compound & space group & case & theory & remark & result & experiment \\
\hline
ordered GeSe₀.₅Te₀.₅ & R3m, no. 160 & - & r²SCAN+rVV10 & - & unit-cell edge length a 3.941 Å; c lattice constant 23.91 Å; crystal density 5.448 g/cc; average nearest-neighbor distance 2.680 Å; shortest center-to-vertex distance in the Ge coordination polyhedron 2.607 Å; maximum distance from Ge to its first-shell neighbors 2.754 Å & - \\
Heusler Co₂MnGa & Fm-3m, no. 225 & - & r2SCAN meta-GGA & - & unit-cell edge length a 5.677 Å; crystal density 8.803 g/cc; average nearest-neighbor distance 2.458 Å & a = 5.77 Å (L21 full Heusler, 300 K, powder XRD) \\
AlNbO₄ (aluminum niobate) & F-43m, no. 216 & at a pressure of 8 GPa & r2SCAN meta-GGA & - & unit-cell edge length a 8.083 Å; crystal density 2.313 g/cc; average nearest-neighbor distance 1.714 Å; shortest center-to-vertex distance in the Al coordination polyhedron 1.696 Å; maximum distance from Al to its first-shell neighbors 1.696 Å; change in cell volume -6.751 % & - \\
YVOSe₂ & C2/m, no. 12 & - & DFT (PBEsol) & - & unit-cell edge length a 11.43 Å; b-axis length 3.655 Å; c lattice constant 8.248 Å; crystal density 6.057 g/cc; average nearest-neighbor distance 2.302 Å; angle β between the conventional lattice vectors a and c 92.99 degrees & - \\
Ti2SiGe & Cmmm & - & r2SCAN meta-GGA & - & unit-cell edge length a 3.656 Å; b-axis length 4.404 Å; c lattice constant 7.552 Å; crystal density 5.365 g/cc; average nearest-neighbor distance 2.604 Å & - \\
eta-AuSn₄ & Ccce, no. 68 & biaxial ε_∥ = -0.8%, (001) plane & r2SCAN meta-GGA & - & unit-cell edge length a 6.438 Å; b-axis length 11.94 Å; c lattice constant 6.574 Å; crystal density 8.834 g/cc; average nearest-neighbor distance 2.883 Å; shortest center-to-vertex distance in the Au coordination polyhedron 2.883 Å & AuSn4 (Ccce): a = 6.516 Å (298 K, Bond X-ray diffractometry, on the paper's own axes); unstrained AuSn4 (η, PtSn4 type, Aea2): density 9.2 g/cm³ \\
Zr2PbGeS6Se2 & Cm & at 1.5 GPa & r²SCAN+D3(BJ) & - & unit-cell edge length a 13.72 Å; b-axis length 3.667 Å; c lattice constant 10.71 Å; crystal density 5.008 g/cc; average nearest-neighbor distance 2.380 Å; shortest center-to-vertex distance in the Ge coordination polyhedron 2.362 Å & - \\
Nb3WAl2 & P4/mmm & - & r2SCAN meta-GGA & - & unit-cell edge length a 3.374 Å; c lattice constant 8.832 Å; crystal density 8.530 g/cc; average nearest-neighbor distance 2.798 Å; average distance d_avg from Nb to the 8 nearest atoms 2.803 Å & - \\
YCo₄Ga & F-43m, no. 216 & - & r2SCAN meta-GGA & - & unit-cell edge length a 6.952 Å; crystal density 7.795 g/cc; average nearest-neighbor distance 2.599 Å; shortest center-to-vertex distance in the Co coordination polyhedron 2.458 Å; maximum distance from Co to its first-shell neighbors 2.458 Å & - \\
CdSn₃Se₄ & P4/mmm, no. 123 & - & r2SCAN meta-GGA & - & unit-cell edge length a 4.215 Å; c lattice constant 11.82 Å; crystal density 6.203 g/cc; average nearest-neighbor distance 2.886 Å; shortest center-to-vertex distance in the Se coordination polyhedron 2.829 Å; maximum distance from Se to its first-shell neighbors 3.080 Å & - \\
In₄Ga₂As₃Sb₃ & P3m1, no. 156 & -0.5% uniaxial deformation along [1-100] & r2SCAN meta-GGA & - & unit-cell edge length a 4.369 Å; c lattice constant 21.59 Å; crystal density 5.514 g/cc; average nearest-neighbor distance 2.639 Å; shortest center-to-vertex distance in the As coordination polyhedron 2.470 Å; maximum distance from As to its first-shell neighbors 2.672 Å & - \\
AgAl₂O₃I & Cm, no. 8 & - & r2SCAN meta-GGA & - & unit-cell edge length a 10.74 Å; b-axis length 3.266 Å; c lattice constant 6.487 Å; crystal density 4.993 g/cc; average nearest-neighbor distance 1.987 Å; angle β between the conventional lattice vectors a and c 100.1 degrees & - \\
BS (boron monosulfide) & Fmm2, no. 42 & - & HSE06+D3 & - & unit-cell edge length a 3.014 Å; b-axis length 14.16 Å; c lattice constant 5.216 Å; crystal density 2.557 g/cc; average nearest-neighbor distance 1.826 Å & - \\
NaTlSe3 & Cm & - & DFT (PBEsol) & - & unit-cell edge length a 9.313 Å; b-axis length 7.477 Å; c lattice constant 3.968 Å; crystal density 5.939 g/cc; average nearest-neighbor distance 2.718 Å; average Se nearest-neighbor distance 2.483 Å & - \\
TiMnRhGe & F-43m, no. 216 & - & r2SCAN meta-GGA & - & unit-cell edge length a 5.942 Å; crystal density 8.813 g/cc; average nearest-neighbor distance 2.573 Å & - \\
SbVO4 & C2 & - & r2SCAN meta-GGA & doubtful: two programs disagree under PBEsol & unit-cell edge length a 7.932 Å & - \\
NbMo & Imma & - & r2SCAN meta-GGA & - & unit-cell edge length a 4.543 Å; b-axis length 4.549 Å; c lattice constant 6.438 Å; crystal density 9.427 g/cc; average nearest-neighbor distance 2.784 Å; average distance d_avg from Mo to the 8 nearest atoms 2.785 Å & - \\
YInS3 & Cm & - & r²SCAN+D3(BJ) & - & unit-cell edge length a 6.935 Å; b-axis length 4.005 Å; c lattice constant 9.117 Å; crystal density 3.933 g/cc; average nearest-neighbor distance 2.525 Å; average S nearest-neighbor distance 2.523 Å & - \\
cubic cadmium selenide & F-43m, no. 216 & -3% uniaxial deformation along [111] & r2SCAN meta-GGA & - & unit-cell edge length a 6.117 Å; crystal density 5.561 g/cc; average nearest-neighbor distance 2.641 Å; shortest center-to-vertex distance in the Cd coordination polyhedron 2.641 Å; maximum distance from Cd to its first-shell neighbors 2.652 Å; strain averaged over the two transverse directions 0.944 % & unstrained CdSe (zinc blende, F-43m): a = 6.077 Å (perpendicular to surface, X-ray diffraction); unstrained CdSe (zincblende, F-43m): density 5.74 g/cm³ (300 K) \\
CsKZrF₆ & P312, no. 149 & - & r2SCAN meta-GGA & - & unit-cell edge length a 6.448 Å; crystal density 3.005 g/cc; average nearest-neighbor distance 2.200 Å & - \\
B4N3P & Cm & -0.5% biaxial strain in the (001) plane & r2SCAN meta-GGA & - & unit-cell edge length a 9.044 Å; b-axis length 2.715 Å; c lattice constant 4.787 Å; crystal density 3.337 g/cc; average nearest-neighbor distance 1.618 Å; shortest center-to-vertex distance in the N coordination polyhedron 1.558 Å & - \\
ScZrNiZn & P4mm, no. 99 & - & r2SCAN meta-GGA & - & unit-cell edge length a 3.231 Å; c lattice constant 6.575 Å; crystal density 6.296 g/cc; average nearest-neighbor distance 2.787 Å; average distance d_avg from Ni to the 8 nearest atoms 2.766 Å & - \\
CdZnGeS₄ & I-4, no. 82 & - & r2SCAN meta-GGA & - & unit-cell edge length a 5.486 Å; c lattice constant 10.40 Å; crystal density 4.017 g/cc; average nearest-neighbor distance 2.291 Å & - \\
CrAg₃Se₄ & P-43m, no. 215 & - & r2SCAN meta-GGA & - & unit-cell edge length a 6.207 Å; crystal density 4.801 g/cc; average nearest-neighbor distance 2.456 Å & - \\
IrAgCu3 & Cm & +1.2% biaxial strain in the (001) plane & r2SCAN meta-GGA & - & unit-cell edge length a 4.697 Å; b-axis length 2.713 Å; c lattice constant 10.73 Å; crystal density 12.05 g/cc; average nearest-neighbor distance 2.587 Å; shortest center-to-vertex distance in the Ag coordination polyhedron 2.712 Å & - \\
SOCl₂ (thionyl dichloride) & P2₁/m, no. 11 & at a pressure of 2 GPa & r²SCAN+D3(BJ) & - & unit-cell edge length a 4.036 Å; b-axis length 9.894 Å; c lattice constant 4.207 Å; crystal density 2.360 g/cc; average nearest-neighbor distance 1.773 Å; shortest center-to-vertex distance in the Cl coordination polyhedron 2.106 Å & - \\
ordered Mg₀.₅Cd₀.₅Te & Amm2, no. 38 & - & HSE06 hybrid DFT & - & unit-cell edge length a 4.659 Å; b-axis length 9.326 Å; c lattice constant 13.01 Å; crystal density 4.604 g/cc; average nearest-neighbor distance 2.816 Å; average distance d_avg from Cd to the 6 nearest atoms 3.020 Å & - \\
Na2HgSe2 & I4/mmm & +1.6% biaxial strain in the (001) plane & r2SCAN meta-GGA & - & unit-cell edge length a 4.311 Å; c lattice constant 16.32 Å; crystal density 4.428 g/cc; average nearest-neighbor distance 2.669 Å; shortest center-to-vertex distance in the Na coordination polyhedron 3.026 Å; maximum distance from Na to its first-shell neighbors 3.061 Å & - \\
Sc₂HfN & Immm, no. 71 & biaxial ε_∥ = +2.4%, (001) plane & r2SCAN meta-GGA & - & unit-cell edge length a 3.383 Å; b-axis length 4.484 Å; c lattice constant 9.890 Å; crystal density 6.252 g/cc; average nearest-neighbor distance 2.250 Å; shortest center-to-vertex distance in the N coordination polyhedron 2.242 Å & - \\
AcCuOTe & P4/nmm, no. 129 & - & r2SCAN meta-GGA & - & unit-cell edge length a 4.291 Å; c lattice constant 9.487 Å; crystal density 8.255 g/cc; average nearest-neighbor distance 2.571 Å; shortest center-to-vertex distance in the Te coordination polyhedron 2.658 Å; maximum distance from Te to its first-shell neighbors 2.658 Å & - \\
CsScGeBr₆ & P312, no. 149 & at a pressure of 1 GPa & r2SCAN meta-GGA & - & unit-cell edge length a 7.023 Å; c lattice constant 7.758 Å; crystal density 3.658 g/cc; average nearest-neighbor distance 2.755 Å; shortest center-to-vertex distance in the Br coordination polyhedron 2.647 Å; maximum distance from Br to its first-shell neighbors 2.772 Å & - \\
CdZnIn₄O₈ & R3m, no. 160 & biaxial ε_∥ = +1.6%, (0001) plane & HSE06 hybrid DFT & - & unit-cell edge length a 6.551 Å; c lattice constant 15.22 Å; crystal density 6.740 g/cc; average nearest-neighbor distance 2.124 Å; shortest center-to-vertex distance in the In coordination polyhedron 2.096 Å; maximum distance from In to its first-shell neighbors 2.235 Å & - \\